First-principles data

wurtzite CdSe (P63mc); Stillinger-Weber (force field); elastic stiffness c44: 28.93 GPa; VRH Poisson's ratio: 0.255; polycrystalline longitudinal sound velocity: 4.073 km s⁻¹; isotropic aggregate VS: 2.335 km s⁻¹; θD^el: 255.3 K; vs measured: C44 = 13.2 GPa (at room temperature, on a single crystal), Poisson's ratio = 0.38 (polycrystal, 295 K, from pulse-echo speeds of sound), longitudinal speed of sound = 3.86 km/s (300 K), transverse speed of sound = 1.59 km/s, Debye temperature = 180 K
Hf₂ZrTi₂N₅ (R-3m); PET-OMat-S (machine-learned potential); elastic stiffness c44: 166.4 GPa; VRH Poisson's ratio: 0.259